DFT results

Compound	Symmetry	Case	expt.	Functional	Remark	Result
HfZr3C2N2	Pmmm	-	-	rev-vdW-DF2	doubtful: it includes the strain energy of another functional's geometry	E_f -1.60 eV atom⁻¹
MnCd3O4	Pmmm	-	-	MS-PBEl	-	net magnetic moment μ 0.00 μB/atom
monoclinic CaBiSe3	#12	lattice parameters set to BaBiSe3 values	-	r2SCAN	without LO-TO splitting	highest-frequency Γ mode without LO–TO splitting 215 cm-1
hexagonal BaPtS	#194	-	-	LDA	doubtful: it includes the strain energy of another functional's geometry	E_f -1.23 eV atom⁻¹
TiMoIr3Co3	P-4m2	-	-	r2SCAN+rVV10	-	DOS within ~0.2 eV of EF 0.540 states/eV per atom
monoclinic Hf2TaVS4Se4	#12	-	-	r2SCAN+D3(BJ)	-	DOS within ~0.4 eV of EF 0.237 states/eV per atom; spin polarization around the Fermi energy 71.74 %; highest phonon frequency at q = 0 for the cell used in the calculation 342.4 cm-1; largest local magnetic moment (spin contribution) 1.795 Bohr magnetons
Zr3Ag2AuAl3	P-62m	-	-	PET-MAD-S 1.6 (machine-learned potential)	-	lowest zone-center optical phonon frequency (negative if imaginary) 78.97 cm-1
trigonal SrMgAg2In2	#164	-	-	HISS+SOC	-	volume per atom 25.2 A^3/atom
B2AsN	P-4m2	-	-	r2SCAN+D4	-	volume per atom 9.5 A^3/atom
rhombohedral BN	-	pressure: 3 GPa	BN (rhombohedral, ABC stacking, R3m) at ambient pressure: highest zone-centre phonon 1366 cm⁻¹ (powder, Raman spectroscopy)	rev-vdW-DF2	without LO-TO splitting	highest-frequency Γ mode without LO–TO splitting 1355 cm-1
cubic MnCo	#221	+2.4% (110) biaxial strain	-	HSE06	-	net magnetic moment μ 2.85 μB/atom
monoclinic Mg2BeSe3	#9	lattice parameters set to Mg2BeS3 values	-	r2SCAN+D3(BJ)-ATM	-	computed bandgap 3.13 eV
tetragonal Sc3Ru2Al	#123	-	-	PET-OMAD-S (machine-learned potential)	-	E_f -0.58 eV atom⁻¹
orthorhombic Sr2HfO4	#55	+3% (001) biaxial strain	-	r2SCAN+D3(BJ)-ATM	-	volume per atom 15.4 A^3/atom
ScAu3Al2	P4/mmm	-	-	RPA@r2SCAN	-	E_f -0.50 eV atom⁻¹
rhombohedral In3Ga5P2As6	#160	applied [1-100]–[0001] shear of +2.4%	-	PBEsol	-	strain energy 1.308 meV per atom; σ_shear 0.723 GPa